{"formula": "SnPtS2Se2", "case": "freestanding sheet, biaxial in-plane strain ε = -1.2%", "xc": "DFT-PBE", "remark": "doubtful", "CBM depth below vacuum [eV]": 5.01}
{"formula": "ordered Ga1.5Al0.5O3", "sg": "Cm, No. 8", "case": "-3% (001) biaxial strain", "xc": "DFT-PBEsol", "calculated energy gap [eV]": 2.87, "measured": "Ga1.5Al0.5O3 (alloy, monoclinic beta, C2/m): band gap 5.15 eV (film, XPS energy loss onset)"}
{"formula": "PbSrHf2O6", "sg": "P-6m2, No. 187", "case": "using the PbSrPt2O6 cell parameters", "xc": "LAK", "me* [m0]": 1.28}
{"formula": "ordered InP0.5As0.5", "sg": "P-4m2, No. 115", "xc": "DFT-r2SCAN", "second-order elastic constant C33 [GPa]": 90.00, "second-order elastic constant C44 [GPa]": 41.75, "Voigt-Reuss-Hill Poisson ratio ν_VRH": 0.286, "Vickers hardness (empirical model) [GPa]": 4.757, "polycrystalline longitudinal sound velocity [km/s]": 4.518, "polycrystalline shear wave velocity [km/s]": 2.475}
{"formula": "Mg3ZnO4", "sg": "Cmmm", "case": "-2.4% uniaxial strain along [010]", "xc": "PET-OMat-S (machine-learned potential)", "cell volume per atom [Å3/atom]": 9.7}
{"formula": "Hf2Ti2S4TeSe3", "case": "sheet, +0.75% uniaxial strain along a shortest lattice vector", "xc": "DFT-PBEsol", "total energy per atom referenced to zero strain [meV atom⁻¹]": 0.379, "uniaxial membrane stress (negative in compression) [N/m]": 0.520}
{"formula": "TiTaMo4", "sg": "P2/m, No. 10", "case": "+1.5% (001) biaxial strain", "xc": "DFT-r2SCAN", "cell volume per atom [Å3/atom]": 16.3}
{"formula": "CuInF4", "sg": "Cmmm", "case": "+1.8% shear strain between [010] and [100]", "xc": "DFT-PBE", "net magnetization [μB per atom]": 0.03}
{"formula": "ordered Mg0.25Zn0.75O", "sg": "Pmm2, No. 25", "xc": "DFT-PBEsol", "remark": "doubtful", "mean electronic dielectric constant ε∞": 4.473, "direction-averaged n(0)": 2.115}
{"formula": "alpha-cristobalite-like carbon dioxide", "xc": "DFT-PBEsol", "ε(0)": 7.1, "measured": "CO2 (Pa-3): static permittivity 2.12 (polycrystal, 96% dense, time-domain reflectometry)"}
{"formula": "ordered Hf0.25Ti0.75Si", "sg": "Pmmm, No. 47", "xc": "DFT-PBE", "calculated energy gap [eV]": 0.00}
{"formula": "LuCo4B", "sg": "P6/mmm, No. 191", "case": "ferromagnetic configuration", "xc": "r²SCAN+rVV10", "remark": "doubtful: it includes the strain energy of another functional's geometry", "formation energy [eV per atom]": -0.26}
{"formula": "Si2CGe", "sg": "Pmn2_1, No. 31", "xc": "revTPSS", "formation energy [eV per atom]": 0.11}
{"formula": "Si3Sb4", "sg": "I-43d", "xc": "DFT-PBE", "VRH shear modulus G [GPa]": 6.58, "Young's modulus (Voigt–Reuss–Hill average) [GPa]": 18.07, "second-order elastic constant C11 [GPa]": 28.06, "second-order elastic constant C12 [GPa]": 21.52, "second-order elastic constant C44 [GPa]": 10.47}
{"formula": "Li2CaTa2O7", "sg": "I4/mmm, No. 139", "case": "using the Li2SrTa2O7 cell parameters", "xc": "DFT-PBEsol", "harmonic average of the effective mass of holes over crystal directions [m0]": 1.614}
{"formula": "WMoS2Se2", "sg": "P3m1, No. 156", "xc": "PBE+D3(BJ)", "lattice parameter a [Å]": 3.212, "cell parameter along the c axis [Å]": 12.43, "mass density [g cm⁻³]": 7.503, "mean distance to the closest neighbouring atom [Å]": 2.448, "d_min(Se–first shell) [Å]": 2.521, "d_max from Se to its first coordination shell [Å]": 2.529}
{"formula": "ordered AlP0.75As0.25", "sg": "Cm, No. 8", "xc": "DFT-r2SCAN", "remark": "doubtful: it includes the strain energy of another functional's geometry", "formation energy [eV per atom]": -0.72}
{"formula": "ordered Sn0.5Si0.5O2", "sg": "Cmmm, No. 65", "case": "under uniaxial strain of +1% in the [001] direction, other dimensions fixed", "xc": "DFT-PBE", "lowest zone-center optical phonon frequency (negative if imaginary) [1/cm]": 149.0, "mean electronic dielectric constant ε∞": 4.218}
{"formula": "Pr-123 (Ba2PrCu3O7)", "xc": "DFT-PBEsol", "cell volume per atom [Å3/atom]": 13.3, "measured": "volume 13.70 Å³/atom (diffraction)"}
{"formula": "ordered Ge0.25Si0.75", "sg": "C2/m, No. 12", "case": "uniaxial [100] strain of -1.5%", "xc": "DFT-PBE", "d_max from Ge to its first coordination shell [Å]": 2.447, "average Poisson strain [%]": 0.267}
{"formula": "Re2MoO9", "sg": "P4/mmm, No. 123", "case": "uniaxial [110] strain of -1%", "xc": "DFT-PBE", "density of states N(E) averaged over approximately EF ± 0.4 eV [states/eV per atom]": 0.174, "total energy per atom referenced to zero strain [meV atom⁻¹]": 1.013, "applied uniaxial stress (σ > 0 for tension) [GPa]": -2.205}
{"formula": "AgP2BiSe6", "case": "freestanding sheet, biaxial in-plane strain ε = +1.5%", "xc": "PET-MAD-S 1.6 (machine-learned potential)", "total energy per atom referenced to zero strain [meV atom⁻¹]": 2.774, "average in-plane stress σ2D (+ tensile, − compressive) [N/m]": 0.743}
{"formula": "ScZnInO4", "sg": "R3m", "case": "+4.5% shear strain between [0001] and [1-100]", "xc": "DFT-PBEsol", "calculated energy gap [eV]": 1.62}
{"formula": "ordered Sn0.5Ge0.5", "sg": "P6_3mc, No. 186", "xc": "GFN1-xTB (tight binding)", "energy relative to the R-3m phase [meV atom⁻¹]": -48.09}
{"formula": "GeSb2Se4", "sg": "I-4m2", "case": "at 1.5 GPa", "xc": "DFT (LDA)", "cell volume per atom [Å3/atom]": 24.4}
{"formula": "GdRu2", "sg": "Fd-3m, No. 227", "case": "-1.2% (001) biaxial strain", "xc": "WC", "net magnetization [μB per atom]": 2.24, "measured": "unstrained GdRu2 (MgZn2 type, P63/mmc): saturation moment per atom 2.1 μB (0 K)"}
{"formula": "ordered AlP0.25As0.75", "sg": "Amm2, No. 38", "case": "-0.8% (001) biaxial strain", "xc": "DFT-HSE06", "calculated energy gap [eV]": 1.99}
{"formula": "Li2GaAlO4", "sg": "C2/m", "case": "+1% biaxial strain in the (001) plane", "xc": "PET-MAD-S 1.6 (machine-learned potential)", "cell volume per atom [Å3/atom]": 8.5}
{"formula": "InGaAl2O6", "sg": "R3, No. 146", "xc": "DFT-PBEsol", "lowest zone-center optical phonon frequency (negative if imaginary) [1/cm]": 157.4, "mean electronic dielectric constant ε∞": 3.954, "direction-averaged n(0)": 1.988, "refractive index difference ne − no": -0.006}
{"formula": "Mg2CdCaSe4", "sg": "Cm, No. 8", "case": "+2% (001) biaxial strain", "xc": "DFT-r2SCAN", "me* [m0]": 0.22}
{"formula": "BiSbSe3", "case": "freestanding sheet", "xc": "HSE06@PBE", "CBM depth below vacuum [eV]": 4.88}
{"formula": "CdCoO2", "sg": "Pmc2_1, No. 26", "xc": "PET-OMat-S (machine-learned potential)", "lowest zone-center optical phonon frequency (negative if imaginary) [1/cm]": 53.25}